{"formula": "Cs2PbSnI6", "sg": "P4/mmm", "xc": "MACE-MPA-0 (machine-learned potential)", "volume [Å³/atom]": 51.2}
{"formula": "monoclinic ordered Sn0.5Ge0.25Si0.25", "sg": "Pm", "case": "uniaxial strain ε = -1% along [001]", "xc": "MACE-MPA-0 (machine-learned potential)", "volume [Å³/atom]": 28.1}
{"formula": "NaCl-type scandium monoantimonide", "xc": "r²SCAN", "volume [Å³/atom]": 25.5, "observed": "volume = 25.14 Å³/atom (diffraction)"}
{"formula": "monoclinic ordered Sn0.125Ge0.875Se", "sg": "Cm", "case": "+2.4% equibiaxial strain in (001)", "xc": "rVV10", "volume [Å³/atom]": 26.4}
{"formula": "cubic PbSr2GeO6", "sg": "Fm-3m", "xc": "r²SCAN", "volume [Å³/atom]": 13.0}
{"formula": "orthorhombic ordered InAs0.75Sb0.25", "sg": "Amm2", "xc": "GGA-PBE", "volume [Å³/atom]": 31.0}
{"formula": "ThCo2Sn2", "sg": "P4/nmm", "case": "no spin", "xc": "GGA-PBEsol", "volume [Å³/atom]": 19.0}
{"formula": "trigonal lutetium trifluoride (LuF3)", "sg": "P-3m1", "case": "at 12 gigapascals", "xc": "GGA-PBEsol", "volume [Å³/atom]": 11.9}
{"formula": "monoclinic CdPb3Se4", "sg": "C2/m", "case": "-1.5% equibiaxial strain in (100)", "xc": "r²SCAN", "volume [Å³/atom]": 27.4}
{"formula": "cubic Sn3Eu", "sg": "Pm-3m", "xc": "GGA-PBEsol", "remark": "not the ground state", "volume [Å³/atom]": 25.7}
{"formula": "Sc2Pd3Al3", "sg": "P-4m2", "xc": "MACE-MPA-0 (machine-learned potential)", "volume [Å³/atom]": 16.6}
{"formula": "rock-salt InAs", "sg": "Fm-3m", "xc": "r²SCAN", "volume [Å³/atom]": 23.0, "observed": "InAs (F-43m): volume = 27.79 Å³/atom (diffraction)"}